Calculated properties

zincblende indium mononitride, +1% strain applied along the [111] axis | DFT-PBE (remark: without LO-TO splitting) | highest zone-center phonon 434 cm⁻¹; vs experiment: InN (F-43m): highest zone-centre phonon = 457 cm⁻¹ (film, Raman scattering)
B2 ruthenium monoaluminide (space group Pm3̄m, cubic), P = 4 GPa | DFT-r2SCAN (remark: without LO-TO splitting) | highest zone-center phonon 335 cm⁻¹
HfNbCl₆ (space group Fm3̄m, cubic) | RPBE (remark: without LO-TO splitting) | highest zone-center phonon 367 cm⁻¹
HfWO₅ (space group I4mm, tetragonal) | DFT-PBE (remark: without LO-TO splitting) | highest zone-center phonon 1009 cm⁻¹
Au₂PdSn₃ (space group R3̄c, rhombohedral) | DFT-PBEsol (remark: without LO-TO splitting) | highest zone-center phonon 181 cm⁻¹
TaBiP₂O₁₀ (space group Pm, monoclinic) | MACE-MPA-0 (machine-learned potential) (remark: without LO-TO splitting) | highest zone-center phonon 1189 cm⁻¹
NiCuAl (space group P3m1, trigonal) | DFT-PBEsol (remark: without LO-TO splitting) | highest zone-center phonon 346 cm⁻¹
stannite-type copper cadmium tin selenide | DFT-r2SCAN (remark: without LO-TO splitting) | highest zone-center phonon 228 cm⁻¹
Al₂NP (space group R3m, rhombohedral), under +2.25% shear between [0001] and [11̄00] | MACE-MPA-0+D3(BJ) (machine-learned potential) (remark: without LO-TO splitting) | highest zone-center phonon 653 cm⁻¹
Li₂InPb (space group Fm3̄m, cubic) | PBE+D3 (remark: without LO-TO splitting) | highest zone-center phonon 273 cm⁻¹
Y₂Te₂S (space group R3̄m, rhombohedral) | MACE-MPA-0+D3(BJ) (machine-learned potential) (remark: without LO-TO splitting) | highest zone-center phonon 233 cm⁻¹
Na2AgSbBr6 (space group Fm-3m) | SevenNet-l3i5 (machine-learned potential) (remark: without LO-TO splitting) | highest zone-center phonon 171 cm⁻¹
rock-salt RbCl (space group Fm-3m), on the lattice of KCl | DFT-PBE (remark: without LO-TO splitting) | highest zone-center phonon 143 cm⁻¹; vs experiment: RbCl (Fm-3m): highest zone-centre phonon = 118 cm⁻¹ (film, far-infrared transmission)
HfIr₂ (space group Fd3̄m, cubic) | optB88-vdW (remark: without LO-TO splitting) | highest zone-center phonon 262 cm⁻¹
ordered Ga₀.₇₅Al₀.₂₅As (space group P3m1, trigonal), uniaxial strain ∥ [0001]: +1.5%, transverse dimensions constant | DFT-PBEsol (remark: without LO-TO splitting) | highest zone-center phonon 355 cm⁻¹
Mg3SeTe2 (space group Imm2), +1.5% biaxial strain in the (010) plane | DFT-r2SCAN (remark: without LO-TO splitting) | highest zone-center phonon 280 cm⁻¹